First-principles data

As2Ga3P (No. 44) / HSE06 hybrid DFT / calculated bandgap energy 2.10 eV
Mg3Sb2 (No. 224) / DFT (PBEsol) / V/N 28.9 Å³ per atom; vs measured: Mg3Sb2 (P-3m1): volume = 26.18 Å³/atom (diffraction)
Be2F6Zn (No. 21), +1.6% (001) biaxial strain / HSE06@PBE / calculated smallest direct gap 8.439 eV
AgIn (P4/mmm), +0.5% biaxial strain in the (100) plane / DFT (PBE) (remark: without LO-TO splitting) / highest optical phonon frequency at Γ 123 1/cm
Au2BiScO4 (P-3m1), -1.5% biaxial strain in the (0001) plane / SevenNet-l3i5 (machine-learned potential) / energy relative to the unstrained structure 2.554 meV atom⁻¹ / ⟨σ_∥⟩ (tension positive) -1.691 GPa
C2GeSi4Sn (No. 6), +4.5% (100) biaxial strain / DFT (PBE) / calculated bandgap energy 0.00 eV
Ge3Si3N8 (Pm), -2% biaxial strain in the (001) plane / DFT (PBE) / lattice constant a 7.747 angstrom / unit-cell parameter b 2.966 angstrom / c-axis lattice parameter 7.961 angstrom / mass per unit volume 4.286 g/cm³ / mean NN distance 1.767 angstrom / shortest Si–neighbor distance in the first coordination shell 1.735 angstrom
CIn2S (No. 156) / DFT-LDA / frequency of the lowest Γ-point optical mode (negative values denote imaginary frequencies) 64.31 1/cm